Simulation summary

zincblende zinc sulphide (F-43m), pressure: 7.5 GPa; PET-OMat-S (machine-learned potential); volume 18.5 Å^3/atom [observed: ZnS (F-43m) at ambient pressure: volume 19.84 Å³/atom (diffraction)]
intermetallic TaRhCo2 (P4/mmm); PBE; lowest zone-center optical phonon frequency (negative if imaginary) 132.2 cm-1
W7Mo (Pm-3); r2SCAN (remark: doubtful); density of electronic states g(E) within roughly 0.2 eV on either side of the Fermi level 0.289 states/eV per atom
sodium (Na) (Im-3m), pressure: 8 GPa; LDA; elastic stiffness coefficient c44 13.51 GPa; Voigt-Reuss-Hill Poisson ratio ν_VRH 0.415 [observed: Na (bcc, Im-3m) at ambient pressure: Poisson's ratio 0.342; Na (cubic, Im-3m) at ambient pressure: C44 4.2 GPa (single crystal, 298 K, adiabatic)]
tetragonal palladium(II) oxide (P42/mmc); PET-OMAD-S (machine-learned potential); elastic stiffness coefficient c44 29.07 GPa; Voigt-Reuss-Hill Poisson ratio ν_VRH 0.405; longitudinal sound speed in the polycrystalline material 5.066 km/s; transverse sound velocity v_t of the polycrystalline aggregate 2.028 km/s; Θ_D (elastic) 296.2 K
Pb2ZnSe2Te (I4/mmm); LDA; volume 25.5 Å^3/atom
niobium monoboride (NbB) (Cmcm), in the unit cell of WB; r2SCAN; density of electronic states g(E) within roughly 0.2 eV on either side of the Fermi level 0.202 states/eV per atom; Fermi-surface average of v_F 6.826 10⁵ m/s; unscreened plasma energy averaged over polarisation directions 5.335 eV; directionally averaged resistivity–mean free path product 13.21 10⁻¹⁶ Ω m²
rutile germania; PBE; computed band-gap energy 1.60 eV [observed: band gap 4.68 eV (rutile, 10 K, optical absorption)]